DFT results

SevenNet-0 (machine-learned potential) gives Ga4N3F3 (Cm) a volume of 11.6 Å³ per atom.
PBEsol predicts that Al7N5P2 (R3m) has a volume of 12.7 Å³ per atom.
r2SCAN+rVV10 predicts that MnCa2I6 (R-3) has a volume of 38.2 Å³ per atom.
r²SCAN gives ZnNi3Mn2 (P-3m1) a volume of 12.1 Å³ per atom.
r2SCAN+rVV10 gives CdInN (P4/nmm) a volume of 17.2 Å³ per atom.
As measured, Np (Pnma) has a volume of 19.22 Å³/atom (diffraction). r²SCAN predicts that Np (Im-3m) has a volume of 17.2 Å³ per atom.
In the lab, CuAgS (Cmcm) shows a volume of 18.00 Å³/atom (diffraction). r²SCAN predicts that CuAgS (Cmcm) has a volume of 18.3 Å³ per atom.
GFN1-xTB (tight binding) gives MoW3S8 (Imm2) (remark: doubtful: it relaxed to a cell whose proportions differ from the given one's by over 8%) a volume of 17.2 Å³ per atom.
SevenNet-0 (machine-learned potential) gives Ge6Si5C3 (Cm) (+1% uniaxial strain along [001]) (remark: doubtful: it relaxed to a cell whose proportions differ from the given one's by over 8%) a volume of 16.7 Å³ per atom.
Experiment gives GeBr4 (P21/c) at ambient pressure a volume of 34.68 Å³/atom (93 K, diffraction). rVV10 gives GeBr4 (I-42m) (at 6 GPa) a volume of 25.9 Å³ per atom.
AM05 gives Mg2STe (Pmc21) a volume of 28.2 Å³ per atom.
r²SCAN gives In2Zr2Se3S3 (Pm) (+2% biaxial strain in the (001) plane) a volume of 25.5 Å³ per atom.